Simulation summary

Formula; Space group; Case; Functional; Result; measured
Hf6NiSb2; P-62m, no. 189; -; WC; D(E) averaged from about 0.2 eV below to about 0.2 eV above EF 0.617 states/eV per atom; -
SnSi3Ge6; Cm, no. 8; -; GFN1-xTB (tight binding); lowest optical-branch frequency at the BZ center (negative for an imaginary mode) 38.17 cm^-1; -
wurtzite GaP; P63mc, no. 186; -; DFT-r2SCAN; "a-axis length 3.842 angstrom; lattice constant c 6.337 angstrom; ρ 4.128 g/cc; average nearest-neighbor distance ⟨dNN⟩ 2.358 angstrom; min. Ga–1NN distance 2.358 angstrom; distance from Ga to its farthest first-shell neighbor 2.369 angstrom"; "GaP (P63mc): a = 3.842, c = 6.335 Å (nanostructure, synchrotron X-ray diffraction); GaP (cubic -43m, F-43m): density = 4130 kg/m³"
LiSiNO; Pmmn, no. 59; -; DFT-PBEsol; Debye temperature ΘD from the average sound velocity 1080 K; -
LaYInZn; F-43m, no. 216; -; DFT-r2SCAN; formation energy from the elements -0.48 eV/atom; -
RuAl; P4/mmm, no. 123; -; PET-OMAD-S (machine-learned potential); "Hill shear modulus 98.77 GPa; Young's modulus (Voigt–Reuss–Hill average) 255.2 GPa; Γ-point frequency of the computational cell's topmost phonon branch 354.9 cm^-1; Poisson's ratio νH in the Hill approximation 0.292; aggregate compressional wave velocity VP 6.451 km s⁻¹; aggregate shear-wave velocity VS 3.496 km s⁻¹"; "RuAl (Pm-3m): shear modulus = 106 GPa (polycrystal, experimental column of Table 8), Poisson's ratio = 0.28 (polycrystal, experimental column of Table 8); RuAl (B2, Pm-3m): Young's modulus = 267 GPa"
Ga3VO7; R3m, no. 160; biaxial ε∥ = -1%, (11-20) plane; DFT-PBEsol; static dielectric constant 10.6; -
MgHg6Te7; R3m, no. 160; uniaxial strain ε = -1.6% along [0001]; DFT-PBEsol; volume 34.1 Å³/atom; -
CaIrMnSi2; I-4m2; -; optB88-vdW; formation energy from the elements -0.68 eV/atom; -
Ga2Al2N3As; P3m1, no. 156; biaxial ε∥ = +2%, (0001) plane; DFT-r2SCAN; "D(E) averaged from about 0.2 eV below to about 0.2 eV above EF 0.078 states/eV per atom; strain-induced change in total energy 8.025 meV atom⁻¹; mean biaxial stress (tension positive) 5.019 GPa"; -
TiPd7; I4/mmm; +2.4% biaxial strain in the (100) plane, other dimensions held; EAM (force field); "strain-induced change in total energy 17.29 meV atom⁻¹; mean biaxial stress (tension positive) 7.119 GPa"; -
Ba4PN; P2/m, no. 10; -; MACE-MPA-0 (machine-learned potential); B0 16 GPa; -
CsLiAuBi; Ama2, no. 40; -; DFT (LDA); volume 33.2 Å³/atom; -
TiSi3C4; Amm2, no. 38; biaxial ε∥ = +2%, (001) plane; DFT-r2SCAN; volume 11.3 Å³/atom; -
Sc2O; P-3m1, no. 164; -; DFT-PBEsol; "D(E) averaged from about 0.2 eV below to about 0.2 eV above EF 0.873 states/eV per atom; average Fermi velocity 2.480 10⁵ m/s"; -
Hf2ZrGeO8; I-4, no. 82; -; DFT-PBEsol; "Γ-point frequency of the computational cell's topmost phonon branch 740.2 cm^-1; alloy formation enthalpy from the I-42m parent compounds Zr3GeO8 and Hf3GeO8 -0.662 meV atom⁻¹"; -